According to r2SCAN, Zn2SnO4 (dizinc stannate) [I-42d] (at 2.5 GPa) has a V/N of 11.7 Å³/atom.

At the PBEsol level, Ag6BiPO8 [R3] shows a V/N of 13.9 Å³/atom.

According to r2SCAN, ordered Hg0.4Cd0.6Te [R3m] (-1% biaxial strain in the (11-20) plane) has a V/N of 35.0 Å³/atom.

At the N12 level, CrAs2 (chromium diarsenide) [Pnn2] (at 2.5 GPa) shows a V/N of 15.7 Å³/atom.

At the PBEsol level, VFe4AlSi2 [R-3m] (R-3m order with 100% unlike pairs) shows a V/N of 10.6 Å³/atom.

According to SevenNet-l3i5 (machine-learned potential), LiLaRu2O6 [P4/mmm] has a V/N of 12.3 Å³/atom.

According to GAM, W8Pt [I4/mmm] (at 12 GPa) has a V/N of 15.4 Å³/atom.

According to SevenNet-0 (machine-learned potential), ordered TiSi0.5Ge0.5O4 [Pmma] has a V/N of 9.8 Å³/atom.

According to optPBE-vdW, TiNbAl6 [Cmme] (at 8 GPa) has a V/N of 15.1 Å³/atom.

According to HSE06+D3, C18H24N2O4 [P-1] (at 1 GPa) has a V/N of 8.1 Å³/atom. As measured, C18H24N2O4 (P-1) at ambient pressure has a volume of 9.02 Å³/atom (93 K, diffraction).

At the MACE-MPA-0 (machine-learned potential) level, Ca2YTe3 [P-3m1] shows a V/N of 31.3 Å³/atom.

At the MACE-MPA-0 (machine-learned potential) level, BaAuAg [C2/m] (-0.75% uniaxial strain along [100]) shows a V/N of 29.9 Å³/atom.

At the rVV10 level, ordered Hf0.5Ti0.5Se2 [C2] shows a V/N of 24.2 Å³/atom.

According to SevenNet-0 (machine-learned potential), La4SnPTe2 [P2/m] has a V/N of 33.3 Å³/atom.

According to PET-MAD-S 1.6+D3(BJ) (machine-learned potential), Y2H2FBr3 [P3m1] has a V/N of 19.1 Å³/atom.

According to rev-vdW-DF2, S (elemental sulfur) [C2/c] (at 8 GPa) has a V/N of 18.8 Å³/atom. In the lab, S (Fddd) at ambient pressure shows a volume of 25.76 Å³/atom (298 K, diffraction).

At the r2SCAN level, Y2Ni3SnGe4 [P-4m2] shows a V/N of 17.2 Å³/atom.

According to BEEF-vdW, SrRuAs [P4/nmm] has a V/N of 26.0 Å³/atom.

According to rev-vdW-DF2, ZrVS2Se2 [P-3m1] (-1% biaxial strain in the (0001) plane) has a V/N of 20.8 Å³/atom.

According to HSE06, Ag3AlGa2S6 [P31c] has a V/N of 18.7 Å³/atom.

According to r2SCAN+D3(BJ)-ATM, C2H2N2S2 [Pbca] (at 3 GPa) has a V/N of 12.0 Å³/atom. When C2H2N2S2 (Pbca) at ambient pressure is measured, the volume is 14.53 Å³/atom (296 K, diffraction).

At the PET-OMAD-S (machine-learned potential) level, TiAlRu [Pmma] shows a V/N of 14.7 Å³/atom.

According to r2SCAN, FeCu3 [Cmcm] has a V/N of 11.8 Å³/atom.

According to HISS, Ni7Co [R-3m] (remark: doubtful: the cell isn't fully relaxed) has a V/N of 12.4 Å³/atom.

At the HSE06 level, YGe2 [I41/amd] (+1% biaxial strain in the (001) plane) shows a V/N of 21.9 Å³/atom.

According to r2SCAN+rVV10, C19H14F6N2 [P-1] (at 0.5 GPa) has a V/N of 9.5 Å³/atom. In experiments on C19H14F6N2 (P-1) at ambient pressure, the volume is 10.38 Å³/atom (90 K, diffraction).

At the PBEsol level, CsCd4Bi3 [P4/mmm] (+1.2% uniaxial strain along [110]) shows a V/N of 32.6 Å³/atom.

At the N12 level, ordered SnS0.2Te0.8 [R-3m] shows a V/N of 29.8 Å³/atom.

According to r2SCAN, SrPdIn [Pnma] has a V/N of 24.9 Å³/atom.

According to PBEsol, MnGaAl3 [Imma] has a V/N of 15.2 Å³/atom.

According to PET-OMat-S (machine-learned potential), Ti3Au2In [P4/mmm] (at 4 GPa) has a V/N of 17.2 Å³/atom.

At the PBEsol level, RuZn7 [Fm-3m] (-2% uniaxial strain along [001]) shows a V/N of 13.5 Å³/atom.